Computed values

At the r2SCAN+SOC level, a 2D form of TaWS2Se2 (space group Cm, no. 8) (3L) shows a theoretical E_gap of 0.00 eV.

According to GGA-PBEsol, V5Ni (space group Cmmm, no. 65) has a theoretical E_gap of 0.00 eV.

At the GGA-PBEsol level, MgZrN2(101) (space group I4_1/amd, no. 141) (film 16.0 angstroms in thickness) shows a theoretical E_gap of 0.97 eV.

According to HSE12s, a 2D form of VPt3S2Se6 (space group Pm, no. 6) (1 ML) has a theoretical E_gap of 1.00 eV.

At the r2SCAN+rVV10 level, α-Sr2VO4 (space group I4/mmm) shows a theoretical E_gap of 0.00 eV. When Sr2VO4 (I4/mmm) is measured, the band gap is 0.2 eV (film, optical conductivity).

According to HSE03, Sc2Zr3Zn2(11-20) (space group R3m, no. 160) (film 7.2 angstroms in thickness) has a theoretical E_gap of 0.00 eV.

According to rev-vdW-DF2, BiSb3S2Se2Te2 (space group Pm, no. 6) has a theoretical E_gap of 0.16 eV.

At the HISS level, TiRh5Ga4(101) (space group P4/mmm, no. 123) (film 11.5 angstroms in thickness) shows a theoretical E_gap of 0.00 eV.